Simulation summary

Crystal & Space group & System & Method & Remark & Result & expt. \\
\hline
LaIr2Ga2 & I4/mmm, no. 139 & - & vdW-DF & - & average volume per atom 20.0 A^3/atom & - \\
NbN & I4_1md, no. 109 & (001) plane strained biaxially by +1.2% & LDA & - & calculated lowest direct bandgap 0.514 eV & - \\
InAl2P2As & P3m1, no. 156 & - & PBEsol & - & incompressibility 74 GPa & - \\
rock-salt YN & - & uniaxial [001] strain of +3% & rSCAN & - & calculated lowest direct bandgap 0.940 eV & unstrained YN (Fm-3m): smallest direct gap 1.45 eV (powder, optical absorption edge) \\
K5InO2S & P4/mmm, no. 123 & - & r²SCAN & - & calculated energy gap 0.00 eV & - \\
GdTeSe2O & P4/nmm, no. 129 & shear strain of +1.2% between the [100] and [001] directions & PET-OMat-S (machine-learned potential) & - & ΔE vs. the undeformed cell 0.172 meV/atom; τ_shear 0.202 GPa & - \\
ScTiW4 & F-43m, no. 216 & - & SevenNet-0 (machine-learned potential) & - & Voigt–Reuss–Hill shear modulus 46.74 GPa; VRH Young's modulus 130.2 GPa; elastic modulus C11 258.6 GPa; elastic modulus C12 174.2 GPa; elastic modulus C44 50.04 GPa; VRH Poisson's ratio 0.393 & - \\
ordered PbGeSe0.5Te1.5 & R-3m, no. 166 & - & PBEsol & - & Voigt–Reuss–Hill shear modulus 34.64 GPa; VRH Young's modulus 84.86 GPa; elastic modulus C11 93.44 GPa; elastic modulus C12 20.13 GPa; elastic modulus C13 38.54 GPa; elastic modulus C33 81.76 GPa & - \\
Mn2B2Si & Cmmm, no. 65 & - & PET-OMat-S (machine-learned potential) & - & average volume per atom 8.7 A^3/atom & - \\
CaScCu2Pb2 & P-3m1 & +0.5% biaxial strain in the (0001) plane & vdW-DF3-opt2 & - & density of electronic states g(E) within roughly 0.2 eV on either side of the Fermi level 0.491 states/eV per atom; average in-plane normal stress (+ tensile, − compressive) 0.430 GPa & - \\
GaAl3N3Sb & Cm & - & r²SCAN & - & crystal density 4.137 g/cc; average nearest-neighbor distance 1.970 Å; cell parameter along the b axis 3.272 Å; ⟨d_NN⟩ (Sb site, 4-fold coordination) 2.634 Å & - \\
ordered Cu2Al0.5Ga0.5S3 & Cm, no. 8 & (001) plane strained biaxially by +2.4% & PBEsol & - & density of electronic states g(E) within roughly 0.4 eV on either side of the Fermi level 0.509 states/eV per atom; ΔE vs. the undeformed cell 9.792 meV/atom; average in-plane normal stress (+ tensile, − compressive) 3.656 GPa & - \\
K4CdP2 & R-3m, no. 166 & - & PBEsol & - & enthalpy of formation -0.33 eV atom⁻¹ & - \\
CaCuSn & P4/nmm, no. 129 & - & r²SCAN & - & enthalpy of formation -0.47 eV atom⁻¹ & - \\
HfVS2Te2 & P-6m2, no. 187 & - & HSE06 & - & calculated energy gap 0.00 eV & - \\
Fr2KYCl6 & Fm-3m, no. 225 & - & MS1 & - & average volume per atom 36.4 A^3/atom & - \\
LuVO4 & P2/c, no. 13 & - & TASK & - & calculated energy gap 2.40 eV & LuVO4 (I41/amd): band gap 3.8 eV (single crystal) \\
ZnPI & Cmcm, no. 63 & - & LDA & - & lowest zone-centre optic mode frequency (negative when imaginary) 39.17 1/cm & - \\
Gd3ScO & Pm-3m, no. 221 & - & SevenNet-0 (machine-learned potential) & not the ground state & Voigt–Reuss–Hill shear modulus 23.92 GPa; VRH Young's modulus 63.35 GPa; elastic modulus C11 107.6 GPa; elastic modulus C12 36.33 GPa; elastic modulus C44 18.22 GPa; VRH Poisson's ratio 0.324 & - \\
TiIrCuGa & F-43m, no. 216 & - & PBEsol & - & incompressibility 197 GPa & - \\
Sn2CuIn & P4/mmm, no. 123 & - & MACE-MPA-0 (machine-learned potential) & without LO-TO splitting & maximum zone-center phonon frequency (no LO-TO splitting) 121 1/cm & - \\
Ga2Y2BN5 & Imm2, no. 44 & - & HSE06 & - & crystal density 5.309 g/cc; average nearest-neighbor distance 1.957 Å; a 3.229 Å; cell parameter along the b axis 3.251 Å; c-axis lattice parameter 23.72 Å; ⟨d_NN⟩ (Y site, 4-fold coordination) 2.191 Å & - \\
Be3Cu5S6Se2 & P3m1, no. 156 & - & HSE06 & - & average volume per atom 16.8 A^3/atom & - \\
AlBN2 & R3m, no. 160 & uniaxial [0001] strain of -0.75% & PBEsol & - & calculated lowest direct bandgap 3.699 eV & - \\
MoVFeAl & P4mm, no. 99 & - & mBEEF & doubtful & density of electronic states g(E) within roughly 0.2 eV on either side of the Fermi level 0.632 states/eV per atom; average electron speed at the Fermi level 2.511 10⁵ m/s; DOS spin polarization near E_F 4.02 %; maximum site-projected spin moment 2.164 Bohr magnetons & - \\
AlVO4 & C2/m, no. 12 & - & SOGGA11 & doubtful & directionally averaged hole effective mass (harmonic mean) 4.644 m₀ & - \\
Ti5Ir & Cmmm, no. 65 & - & HISS & - & lowest zone-centre optic mode frequency (negative when imaginary) 78.75 1/cm & - \\
AlO & Imm2, no. 44 & - & r²SCAN & - & calculated lowest direct bandgap 2.746 eV & - \\
CaSc2ZrO6 & R3, no. 146 & at p = 7.5 GPa & PBEsol & - & low-frequency dielectric constant 16.6 & - \\
CsNa2P & R3m, no. 160 & - & MACE-MPA-0 (machine-learned potential) & - & enthalpy of formation -0.27 eV atom⁻¹ & - \\
LiTlMoF6 & P312, no. 149 & - & PBEsol+SOC & - & total magnetic moment per atom 0.22 μB per atom & - \\
MoNb2CN2 & I4/mmm, no. 139 & - & PBEsol & - & enthalpy of formation -0.74 eV atom⁻¹ & - \\